HfVO4 (Pc) (-2% biaxial strain in the (001) plane) was studied in PET-OMat-S (machine-learned potential), where its atomic volume equals 10.7 Å³/atom.
Within GGA-PBEsol, Co$_{6}$GaAl (P4/mmm, tetragonal) (at 1.5 GPa) is found to have an atomic volume of 10.9 Å³/atom.
Within GGA-PBEsol, Ge3Si3N8 (Imm2) is found to have an atomic volume of 9.3 Å³/atom.
Within GGA-PBE, Mg3P2 (P-3m1) (-1% biaxial strain in the (0001) plane) (remark: doubtful: the cell isn't fully relaxed) is found to have an atomic volume of 19.9 Å³/atom. As measured, unstrained Mg3P2 (Pn-3m) has a volume of 20.75 Å³/atom (diffraction).
Within GGA-PBEsol, ScGaO$_{3}$ (P6$_{3}$/mmc, hexagonal) ((11$\bar{2}$0) in-plane biaxial strain of +2.4%) is found to have an atomic volume of 11.2 Å³/atom.
Ba$_{2}$ZrTiO$_{6}$ (P4/mmm, tetragonal) was studied in SevenNet-l3i5 (machine-learned potential), where its atomic volume equals 14.3 Å³/atom.
Within MACE-MPA-0 (machine-learned potential), CuPt-ordered InGaP$_{2}$ ((0001) in-plane biaxial strain of +1.5%) is found to have an atomic volume of 24.4 Å³/atom.
Within PET-MAD-S 1.6 (machine-learned potential), Ta$_{3}$TiC$_{4}$ (Pmmm, orthorhombic) is found to have an atomic volume of 10.9 Å³/atom.
LiHP2O6 (R32) was studied in MACE-MPA-0 (machine-learned potential), where its atomic volume equals 7.0 Å³/atom.
CuPt-ordered Ga2SbAs (R3m) was studied in LDA, where its atomic volume equals 25.0 Å³/atom.
Within GGA-PBEsol, rhombohedral BiK<sub>4</sub>AsCl<sub>12</sub> (R-3m) is found to have an atomic volume of 27.8 Å³/atom.
Within PET-MAD-S 1.6 (machine-learned potential), WMo$_{7}$ (P2/m, monoclinic) is found to have an atomic volume of 15.8 Å³/atom.
BeCdSi2P4 (I-4) (at 12 GPa) was studied in GGA-PBE, where its atomic volume equals 17.1 Å³/atom.
Within PET-OMat-S (machine-learned potential), MnFeCo$_{3}$Ni$_{3}$ (P$\bar{4}$m2, tetragonal) ((001) in-plane biaxial strain of +1.2%) is found to have an atomic volume of 11.2 Å³/atom.
Sn2SbTaO6 (Pmm2) was studied in SevenNet-0 (machine-learned potential), where its atomic volume equals 16.5 Å³/atom.
Within PBE+U, Bi2CrO5 (Cmc21) is found to have an atomic volume of 15.2 Å³/atom.
Within GGA-PBEsol, AlGaCO (R3m, rhombohedral) (at 20 GPa) is found to have an atomic volume of 10.6 Å³/atom.
Within PET-OMAD-S (machine-learned potential), WTeCrMoSe12 (P4) is found to have an atomic volume of 29.7 Å³/atom.
Within rigid-ion Morse (force field), MgSn2O5 (Cmcm) (+2% uniaxial strain along [010]) is found to have an atomic volume of 13.1 Å³/atom.
Within r2SCAN+D3(BJ), orthorhombic Sb2Se3 (Pnma) (+3% biaxial strain in the (100) plane) is found to have an atomic volume of 28.5 Å³/atom. Experimentally, unstrained Sb2Se3 (Pnma) has a volume of 26.92 Å³/atom (diffraction).
WRh$_{3}$ (P6$_{3}$/mmc, hexagonal) was studied in PET-OMat-S (machine-learned potential), where its atomic volume equals 14.3 Å³/atom. In the lab, WRh3 (P63/mmc) shows a volume of 14.00 Å³/atom (diffraction).
Li$_{2}$CaGeO$_{4}$ (I$\bar{4}$2m, tetragonal) ((001) in-plane biaxial strain of -1.5%) was studied in SevenNet-l3i5 (machine-learned potential), where its atomic volume equals 11.4 Å³/atom. Experiment gives unstrained Li2CaGeO4 (I-42m) a volume of 10.89 Å³/atom (diffraction).
NbTi$_{2}$Si$_{2}$Ge (P2/m, monoclinic) ((001) in-plane biaxial strain of +4.5%) was studied in GGA-PBEsol, where its atomic volume equals 15.9 Å³/atom.
Within LDA, MgZnHf$_{2}$O$_{6}$ (R3, rhombohedral) is found to have an atomic volume of 11.0 Å³/atom.
Within LDA, Cu$_{3}$Sn (P6$_{3}$/mmc, hexagonal) (uniaxial [1$\bar{1}$00] strain of +3%) is found to have an atomic volume of 13.6 Å³/atom. Measurements on unstrained Cu3Sn (Cmcm) find a volume of 14.28 Å³/atom (293 K, diffraction).
Au (Im$\bar{3}$m, cubic) was studied in RPBE+D3, where its atomic volume equals 18.6 Å³/atom. In experiments on Au (Fm-3m), the volume is 16.88 Å³/atom (293 K, diffraction).
K2NiF4-type Sr$_{2}$ZrO$_{4}$ (uniaxial [001] strain of -1.6%) was studied in LDA, where its atomic volume equals 14.8 Å³/atom.
Within GGA-PBEsol, Pt$_{3}$Ni$_{3}$GeSi$_{5}$ (Pm, monoclinic) is found to have an atomic volume of 13.2 Å³/atom.
Within MACE-MPA-0 (machine-learned potential), TiAl (C2/m, monoclinic) is found to have an atomic volume of 16.2 Å³/atom.
KCl was studied in PET-OMAD-S (machine-learned potential), where its atomic volume equals 30.4 Å³/atom. Experiment gives it a volume of 30.94 Å³/atom (diffraction).
Within r²SCAN, Nb$_{2}$CuAl (Pmmm, orthorhombic) ((001) in-plane biaxial strain of +0.5%) is found to have an atomic volume of 15.8 Å³/atom.
Within MACE-MPA-0 (machine-learned potential), In6NP3Sb2 (P3m1) is found to have an atomic volume of 27.5 Å³/atom.